{"compound": "B-O5Ta2", "system": "+0.75% (010) biaxial strain", "method": "HSE06@PBE", "calculated E_g (direct) [eV]": 5.158, "experiment": "unstrained O5Ta2 (Amm2): band gap 4.0 eV (powder, diffuse reflectance)"}